First-principles data

DFT (PBEsol) gives ordered Hf$_{0.5}$Ti$_{0.5}$N in P4/mmm a cell length a of 3.094 Å and a c-axis lattice parameter of 4.365 Å.
DFT (PBEsol) gives SiSn in F-43m a cell length a of 5.993 Å.
DFT (PBEsol) predicts that ordered Si$_{0.5}$Ge$_{0.25}$Sn$_{0.25}$ in P$\bar{6}$m2 has a cell length a of 4.050 Å and a c-axis lattice parameter of 13.45 Å.
DFT (PBE) gives a sheet of BiSb3Se4Te2 a cell length a of 4.167 Å, a b-axis length of 7.249 Å, a ⟨d$_{NN}$⟩ of 2.848 Å, an out-of-plane distance between the outermost atoms of 7.252 Å and a mean Se–neighbor distance (3 nearest neighbors) of 2.846 Å.
DFT (PBE) gives ordered In$_{0.25}$Ga$_{0.75}$ in Pmmm a cell length a of 3.112 Å, a b-axis length of 4.155 Å, a c-axis lattice parameter of 6.505 Å, a ρ of 6.397 g cm⁻³, a ⟨d$_{NN}$⟩ of 2.993 Å and a mean Ga–neighbor distance (11 nearest neighbors) of 3.052 Å.
r2SCAN meta-GGA predicts that germanium on the arsenic site (site 5 of 6) in GaB$_5$As$_6$ in Cm (1 in 18) has a cell length a of 13.08 Å, a b-axis length of 3.429 Å, a c-axis lattice parameter of 8.353 Å, a mean dopant-site bond length (CN = 4) of 2.088 Å and a relative change in mean atomic volume of -0.259 %.
DFT (PBEsol) predicts that Ge$_2$N$_2$O in Cmc2$_1$ has a cell length a of 9.374 Å, a b-axis length of 5.794 Å, a c-axis lattice parameter of 5.143 Å, a ρ of 4.500 g cm⁻³, a ⟨d$_{NN}$⟩ of 1.805 Å and a shortest interatomic contact of 1.782 Å. Measurements on Ge2N2O (Cmc21) find a = 9.312, b = 5.755, c = 5.105 Å (time-of-flight neutron diffraction, on the paper's own axes).
DFT (PBEsol) predicts that Zn substituting for In in Ga2InSb3 in P3m1 (1 in 4) has a cell length a of 4.373 Å, a c-axis lattice parameter of 10.80 Å, a mean dopant-site bond length (CN = 4) of 2.596 Å and a relative change in mean atomic volume of -2.701 %.
PBE+D3(BJ) predicts that rhombohedral Bi$_2$Se$_3$ has a cell length a of 4.141 Å, a c-axis lattice parameter of 28.38 Å, a ρ of 7.741 g cm⁻³, a ⟨d$_{NN}$⟩ of 2.903 Å and a mean spacing of neighbouring layers of 9.460 Å. In the lab, it shows a = 4.139, c = 28.634 Å (tetradymite, single crystal, hexagonal setting, single-crystal XRD) and a density of 7.68 g/cm³ (paraguanajuatite, single crystal).
DFT (PBE) predicts that AgHf$_2$ in I4/mmm has a cell length a of 3.216 Å, a c-axis lattice parameter of 12.03 Å, a ρ of 12.41 g cm⁻³, a ⟨d$_{NN}$⟩ of 3.021 Å and a shortest interatomic contact of 3.021 Å.
DFT (PBE) gives SnAgSe$_2$ in R$\bar{3}$m a cell length a of 4.065 Å and a c-axis lattice parameter of 19.78 Å.
DFT (PBEsol) gives CsCl-type RbI a cell length a of 4.352 Å.
r2SCAN meta-GGA predicts that iron on the tin site (site 2 of 3) in Sn$_3$HfO$_8$ in Pmmm (1 in 6) has a cell length a of 3.167 Å, a b-axis length of 6.695 Å, a c-axis lattice parameter of 6.730 Å, a mean dopant-site bond length (CN = 6) of 1.947 Å and a relative change in mean atomic volume of -2.734 %.
DFT (PBE) predicts that PbCdSeTe in R3m has a cell length a of 4.364 Å and a c-axis lattice parameter of 21.29 Å.
DFT (PBEsol) predicts that P substituting for Se (next to 3 Cd and 3 Sn) in SnCd2Se2Te in P3m1 (1 in 8) has a cell length a of 4.115 Å, a c-axis lattice parameter of 10.08 Å, a mean dopant-site bond length (CN = 6) of 2.770 Å and a relative change in mean atomic volume of -1.714 %.
DFT (PBEsol) predicts that Ga$_2$CO in P3m1 has a cell length a of 3.301 Å, a c-axis lattice parameter of 5.227 Å, a ρ of 5.638 g cm⁻³, a ⟨d$_{NN}$⟩ of 1.968 Å and a shortest interatomic contact of 1.937 Å.
DFT (PBE) predicts that ZrPtSi in Pnma has a cell length a of 6.650 Å, a b-axis length of 3.924 Å and a c-axis lattice parameter of 7.607 Å. When it is measured, a = 6.597, b = 3.902, c = 7.54 Å (powder XRD, on the paper's own axes).
DFT (PBEsol) predicts that silver on the nickel site (next to 9 Ni and 3 Pd) in Ni$_5$Pd in C2/m (1 in 30) has a cell length a of 8.330 Å, a b-axis length of 2.553 Å, a c-axis lattice parameter of 7.051 Å, a mean dopant-site bond length (CN = 12) of 2.599 Å and a relative change in mean atomic volume of 1.548 %.
r2SCAN meta-GGA predicts that AlCd$_2$AgTe$_4$ in Amm2 has a cell length a of 9.050 Å, a b-axis length of 8.991 Å and a c-axis lattice parameter of 12.99 Å.
DFT (PBE) gives La substituting for Ba in BaMg2Bi2 in P-3m1 (1 in 6) a cell length a of 4.931 Å, a c-axis lattice parameter of 8.159 Å, a mean dopant-site bond length (CN = 6) of 3.434 Å and a relative change in mean atomic volume of -1.147 %.
DFT (PBEsol) gives Al$_2$GaP$_3$ in P3m1 a cell length a of 3.860 Å and a c-axis lattice parameter of 9.452 Å.
DFT (PBEsol) gives NiSrBaAsO$_6$ in F$\bar{4}$3m a cell length a of 7.737 Å.
r2SCAN+D3(BJ) gives bismuth on the tellurium site in PtTe$_2$ in P$\bar{3}$m1 (1 in 18) a cell length a of 4.045 Å, a c-axis lattice parameter of 5.275 Å, a mean dopant-site bond length (CN = 3) of 2.786 Å and a relative change in mean atomic volume of 0.312 %.
DFT (PBE) predicts that F substituting for O in BaSrHfTiO6 in F-43m (1 in 24) has a cell length a of 8.178 Å, a mean dopant-site bond length (CN = 2) of 2.161 Å and a relative change in mean atomic volume of 0.699 %.
DFT (PBEsol) predicts that Cd5Zn5S2Te8 in P1 has a cell length a of 4.335 Å, a b-axis length of 7.538 Å and a c-axis lattice parameter of 17.93 Å.
r2SCAN meta-GGA gives ZrAl3-type Pd3Tl in I4/mmm a cell length a of 4.140 Å and a c-axis lattice parameter of 15.43 Å. Measurements on it find a = 4.117, c = 15.274 Å (D023).
DFT (PBE) gives AlLaO$_3$ in I4/mcm a cell length a of 5.396 Å, a c-axis lattice parameter of 7.684 Å, a ρ of 6.349 g cm⁻³, a ⟨d$_{NN}$⟩ of 2.045 Å and a shortest interatomic contact of 1.921 Å. Experiment gives AlLaO3 (pseudocubic perovskite, R-3c) a density of 6.51 g/cm³ (single crystal, 298 K).
DFT (PBEsol) predicts that titanium on the zirconium site in cubic ZrN (1 in 16) has a cell length a of 4.534 Å, a mean dopant-site bond length (CN = 6) of 2.222 Å and a relative change in mean atomic volume of -1.152 %.
r2SCAN+D3(BJ) predicts that chromium on the molybdenum site (site 1 of 4) in ordered MoS$_{1.75}$Se$_{0.25}$ in Cm (25% Cr) (remark: doubtful) has a cell length a of 25.33 Å, a b-axis length of 3.157 Å, a c-axis lattice parameter of 5.463 Å, a mean dopant-site bond length (CN = 6) of 2.319 Å and a relative change in mean atomic volume of -2.255 %.
DFT (PBEsol) gives ZnCuTi$_2$Si$_4$ in P$\bar{4}$m2 a cell length a of 3.565 Å and a c-axis lattice parameter of 8.544 Å.
DFT (PBE) predicts that aluminum on the cadmium site (site 4 of 5) in Cd$_5$MgS$_3$Te$_3$ in Pm (10% Al) has a cell length a of 7.645 Å, a b-axis length of 4.428 Å, a c-axis lattice parameter of 10.76 Å, a mean dopant-site bond length (CN = 4) of 2.596 Å and a relative change in mean atomic volume of 0.204 %.
DFT (PBEsol) predicts that Cr$_2$NaK$_3$O$_8$ in P$\bar{3}$m1 has a cell length a of 5.823 Å and a c-axis lattice parameter of 7.485 Å. As measured, Cr2NaK3O8 (P-3m1) has a = 5.857, c = 7.521 Å (X-ray diffraction).